HSE06 gives monoclinic CsAsSe₂ (space group P2₁/c, #14) a theoretical band gap of 2.49 eV.
HSE06 predicts that rhombohedral ScOF (space group R3̄m, #166) has a theoretical band gap of 6.26 eV.
HSE06+D3 predicts that tetragonal CuI has a theoretical band gap of 2.87 eV. Experiment gives CuI (F-43m) a band gap of 2.95 eV (298 K).
HSE06 gives tetragonal K₂PtZnO (space group I4mm, #107) a theoretical band gap of 1.07 eV.
r2SCAN gives hexagonal VB₃ (space group P6/mmm, #191) a theoretical band gap of 0.00 eV.
r²SCAN+rVV10 predicts that monoclinic LuIn₇P₈S₃₂ (space group C2, #5) (no spin) has a theoretical band gap of 2.53 eV.
HSE06 gives orthorhombic CsOH (space group Cmc2₁, #36) a theoretical band gap of 5.55 eV.
r²SCAN+D4 gives rhombohedral GaGeS (space group R3̄m, #166) a theoretical band gap of 0.43 eV.
r2SCAN gives tetragonal PtCd₂ (space group P4/mmm, #123) a theoretical band gap of 0.00 eV.
DD-RSH-CAM with spin-orbit coupling gives BaSn3S4 (space group R3m) a theoretical band gap of 0.72 eV.
HSE06 gives TiOF2 (space group P4mm) a theoretical band gap of 4.87 eV. In the lab, TiOF2 (cubic, Pm-3m) shows a band gap of 2.97 eV (powder, UV-Vis diffuse reflectance).
HSE06+D3 gives orthorhombic HfPI (space group Pmmn, #59) a theoretical band gap of 0.37 eV.